Simulation summary

When an ultrathin sheet of GeS (germanium monosulfide) (on the lattice of GeSe) is calculated with DFT-PBE, the lowest optical phonon at the zone centre (negative if imaginary) is 79.31 cm⁻¹. We ran DFT-PBEsol on orthorhombic barium fluoride [Pnma, no. 62] and found that its density is 5.561 g/cm³, its mean distance to the nearest neighbour is 2.606 Å, its lattice constant a is 6.643 Å, its lattice constant b is 4.013 Å, its lattice constant c is 7.856 Å and its mean distance from the F site to its first shell of neighbours is 2.881 Å. Measurements on BaF2 (Pnma) find a density of 5.409 g/cm³ (orthorhombic). When Ta [Im-3m] is calculated with DFT-PBEsol, the density is 16.98 g/cm³, the mean distance to the nearest neighbour is 2.843 Å, the lattice constant a is 3.283 Å and the mean distance from the Ta site to its 8 nearest neighbours is 2.843 Å. Measurements on it find a density of 16.6 g/cm³ (cubic) and a = 3.3 Å (bcc, bulk). We ran rVV10 on GeSnO2 [P4mm] and found that its density is 5.517 g/cm³, its mean distance to the nearest neighbour is 2.161 Å, its lattice constant a is 3.773 Å, its lattice constant c is 4.722 Å and its mean distance from the Ge site to its 4 nearest neighbours is 2.133 Å. We ran DFT-PBE on In2BAlN4 [Cm, no. 8] and found that its mean distance from the B site to its 4 nearest neighbours is 1.750 Å. When Pb2ZnSSe2 [I-4m2, no. 119] is calculated with DFT-r2SCAN, the formation energy is -0.5 eV/atom. We ran SevenNet-0 (machine-learned potential) on La2YAl3O9 [Cmmm] (+2.4% biaxial strain in the (001) plane) and found that its volume is 11 Å³/atom. When PbSrTa2O6 [P4/mmm, no. 123] is calculated with DFT-PBEsol (remark: without LO-TO splitting), the highest zone-center phonon frequency is 672 cm-1. We ran rev-vdW-DF2 on W4SSe7 [P3m1, no. 156] (+1.6% biaxial strain in the (0001) plane) and found that its strain normal to the (0001) plane is -0.719 %. When Mg3Zn2CdS3Se3 [P31m, no. 157] (+2.4% uniaxial strain along [0001]) is calculated with r2SCAN+D4, the volume is 24 Å³/atom. We ran DFT-r2SCAN on MgZnGe2O6 [R3, no. 146] (at 6 GPa) and found that its computed band gap is 4.0 eV. We ran DFT-r2SCAN on Li3TaO4 (lithium orthotantalate) [I4/mmm, no. 139] (remark: doubtful: it includes the strain energy of another functional's geometry) and found that its formation energy is -2.7 eV/atom. We ran DFT-PBEsol on GeSiN2O [Cc, no. 9] (+0.5% biaxial strain in the (001) plane) and found that its lattice constant a is 9.191 Å, its lattice constant b is 5.677 Å, its lattice constant c is 4.984 Å, its density is 3.697 g/cm³, its mean distance to the nearest neighbour is 1.701 Å and its shortest distance from O to its first shell of neighbours is 1.632 Å. We ran DFT-r2SCAN on Zn2STe [R3m, no. 160] and found that its lowest optical phonon at the zone centre (negative if imaginary) is 54.84 cm⁻¹. We ran DFT-PBEsol on CrW2CN2 [Amm2] and found that its volume is 9 Å³/atom. We ran DFT-PBE on Ce2Pt2CdPb [Cm, no. 8] and found that its largest spin moment on one atom is 0.651 μB. We ran GLLB-SC on Si5Ge7N16 [P1, no. 1] and found that its mean electron effective mass is 0.36 m_e. We ran DFT-PBE on SnIn2S2Te2 [I-4m2] (remark: doubtful) and found that its density of states within about 0.2 eV of the Fermi level is 0.262 states/eV per atom. We ran HSE06@PBE on M'-yttrium tantalate [P2/c, no. 13] and found that its computed smallest direct gap is 6.333 eV. Experimentally, YTaO4 (C2/c) has a band gap of 5.0 eV (transmittance). We ran SevenNet-l3i5+D3(BJ) (machine-learned potential) on ZnAl2SnO6 [P-3m1] (+1% biaxial strain in the (0001) plane) and found that its energy relative to the unstrained cell is 1.950 meV/atom and its mean in-plane stress, positive in tension is 2.728 GPa. When Mn2NiZnAl4 [Pmmm, no. 47] (-3% biaxial strain in the (001) plane) is calculated with DFT-PBE, the lattice constant a is 2.724 Å, the lattice constant b is 5.444 Å, the lattice constant c is 7.124 Å, the density is 5.374 g/cm³, the mean distance to the nearest neighbour is 2.599 Å and the shortest distance from Mn to its first shell of neighbours is 2.575 Å. We ran PET-MAD-S 1.6 (machine-learned potential) on CTa2 [P-3m1, no. 164] (on the lattice of CV2) and found that its shear modulus (Hill average) is 255.5 GPa, its Young's modulus (Hill average) is 679.3 GPa, its elastic constant C11 is 1033 GPa, its elastic constant C12 is 443.5 GPa, its elastic constant C13 is 490.6 GPa and its elastic constant C33 is 1051 GPa. We ran DFT-PBE on Cu2InGaO4 [P-3m1, no. 164] and found that its volume is 13 Å³/atom. We ran DFT-PBEsol on Sr2RuO2S2 [I4/mmm, no. 139] and found that its volume is 17 Å³/atom.